First-principles data

Formula & Space group & Functional & Volume [Å3/atom] & observed \\
\hline
Cu2Sb-type AlMnGe & P4/nmm & DFT-r2SCAN & 14.8 & volume = 15.15 Å³/atom (diffraction) \\